Computed values

Compound & Symmetry & System & Functional & Remark & Result & experiment \\
\hline
Sn$_3$S$_5$Se & P3m1 & - & HSE06+D3(BJ) & - & computed smallest direct gap 0.766 eV & - \\
GaSn$_3$C$_3$N & Pm & - & DFT-HSE06 & - & computed smallest direct gap 1.375 eV & - \\
Zn$_4$Pb$_2$Se$_4$TeS & Cm & lattice fixed to that of Zn$_4$Hg$_2$Se$_4$TeS & DFT-PBEsol & doubtful: the gap is so narrow that the bands may be crossed or inverted & computed smallest direct gap 0.520 eV & - \\
BaSnSSe & Pmm2 & - & DFT-HSE06 & - & computed smallest direct gap 0.775 eV & - \\
AgLiCdO$_2$ & C2/m & lattice fixed to that of NaLiCdO$_2$ & DFT-r2SCAN & - & computed smallest direct gap 0.468 eV & - \\
MgZn3O4 & P3m1 & +2.25% uniaxial strain along [0001], other dimensions held & DFT-r2SCAN & - & computed smallest direct gap 1.601 eV & Mg0.25Zn0.75O (alloy, wurtzite, P63mc): band gap = 3.8 eV (film, 300 K, optical absorption) \\
Li$_2$Ba$_2$PAs & P$\bar{6}$m2 & - & DFT-HSE06 & - & computed smallest direct gap 1.613 eV & - \\
lithium niobate-type MgTiO$_3$ & - & - & DFT-HSE06 & - & computed smallest direct gap 5.356 eV; hole mass (harmonic mean over directions) 1.899 m_e & MgTiO3 (R-3): band gap = 3.7 eV (298 K) \\
B$_4$N$_3$P & Cm & -0.5% equibiaxial strain in (001) & GW (G0W0 from r²SCAN) & - & computed smallest direct gap 2.171 eV & - \\
Sr2InO3Cl & P4/nmm & on the lattice of Ba2InO3Cl & DFT-HSE06 & - & computed smallest direct gap 4.057 eV & - \\
AcCuOTe & P4/nmm & +2% biaxial strain in the (001) plane & DFT-r2SCAN & - & computed smallest direct gap 1.359 eV & - \\
In4GaP3As2 & R3m & +3% uniaxial strain along [11-20] & DFT-HSE06 & - & computed smallest direct gap 0.554 eV & - \\